{"formula": "RbSbO3", "sg": "R-3", "xc": "optB86b-vdW", "volume per atom [Å³/atom]": 16.8}
{"formula": "Ba2CdWO6", "sg": "R-3", "xc": "PBE0", "volume per atom [Å³/atom]": 14.6}
{"formula": "CsK2P", "sg": "P-3m1", "xc": "DFT-r2SCAN", "volume per atom [Å³/atom]": 38.5}
{"formula": "CuFe2O4", "sg": "R3m", "xc": "DFT-r2SCAN", "volume per atom [Å³/atom]": 10.4}
{"formula": "C14 YRu2", "case": "spin-unpolarized", "xc": "DFT-r2SCAN", "volume per atom [Å³/atom]": 17.6}
{"formula": "K2MnV2O7", "sg": "C2/m", "xc": "r2SCAN+U", "volume per atom [Å³/atom]": 15.8}
{"formula": "GdIr3Si2", "sg": "P6/mmm", "xc": "DFT-r2SCAN", "volume per atom [Å³/atom]": 16.2}
{"formula": "Ba2CuTa3O10", "sg": "P4/mmm", "xc": "r2SCAN+rVV10", "volume per atom [Å³/atom]": 15.7}
{"formula": "MgMnTc2O6", "sg": "R3", "xc": "r2SCAN+U", "volume per atom [Å³/atom]": 10.8}
{"formula": "Lu2ScHf6", "sg": "C2/m", "xc": "DFT-r2SCAN", "volume per atom [Å³/atom]": 23.6}
{"formula": "RbMnSb", "sg": "P4/nmm", "xc": "r2SCAN+rVV10", "volume per atom [Å³/atom]": 31.0, "lab value": "volume 31.60 Å³/atom (diffraction)"}
{"formula": "SrHBr", "sg": "P4/nmm", "xc": "HSE06+D3", "volume per atom [Å³/atom]": 20.6, "lab value": "volume 21.99 Å³/atom (diffraction)"}
{"formula": "Sr2MgBr6", "sg": "R-3", "xc": "HSE06+D3", "volume per atom [Å³/atom]": 30.5}
{"formula": "GdPt4Cd", "sg": "F-43m", "xc": "DFT-r2SCAN", "volume per atom [Å³/atom]": 18.2}
{"formula": "RuPSe", "sg": "P2_1/c", "xc": "r2SCAN+rVV10", "volume per atom [Å³/atom]": 16.3}
{"formula": "BaSi3P2S4", "sg": "C2/c", "xc": "r2SCAN+rVV10", "volume per atom [Å³/atom]": 22.7}